Cu₂ZnSiTe₄ (space group Amm2, No. 38) by r2SCAN+rVV10 => D_calc 5.76 g/cc, decomposition energy (negative if stable) 64 meV atom⁻¹, cohesive energy 3.25 eV/atom, total density of states (TDOS) at EF 0.20 per eV per atom [expt.: Cu2ZnSiTe4 (tetragonal): density 5.795 g/cm³ (from X-ray cell)]
YPtH₃ (space group Pm3̄m, No. 221) by DFT-PBEsol => D_calc 9.49 g/cc, total density of states (TDOS) at EF 0.282 per eV per atom
TaNb₂Sn (space group P4₂/mmc, No. 131) by DFT (r2SCAN) => D_calc 10.83 g/cc, decomposition energy (negative if stable) -4 meV atom⁻¹, cohesive energy 6.20 eV/atom, total density of states (TDOS) at EF 1.07 per eV per atom
BiInMoO₆ (space group Pca2₁, No. 29) by DFT (r2SCAN) => ΔHf -1.82 eV/atom
KBaN (space group F4̄3m, No. 216) by DFT (r2SCAN) => net spin moment 0.00 Bohr magnetons per atom
CaPtN (space group Pmmm, No. 47) by r2SCAN+rVV10, from the optical spectrum => free-carrier plasma frequency ωp 5.21 eV
Na2Zn2AsP (space group P-6m2) by hybrid DFT (HSE06) => ΔHf -0.49 eV/atom
CuInAl₄S₈ (space group R3m, No. 160) by r2SCAN+rVV10 => ΔHf -1.08 eV/atom
PbTiO₃ (space group P4mm, No. 99) by DFT (LDA) => ΔHf -2.62 eV/atom [expt.: formation enthalpy -1194 kJ/mol (298 K, Kubaschewski's thermochemical tables)]
Zn₂In(BO₃)Cl₂ (space group R32, No. 155) by hybrid DFT (HSE06) => calculated energy gap 3.75 eV
Li₂SnGeS₄ (space group I4̄2m, No. 121) by r2SCAN+rVV10 => ΔHf -0.87 eV/atom
LaInO₂ (space group R3̄m, No. 166) by DFT (r2SCAN) => calculated Kane energy at the minimum direct band gap 1.58 eV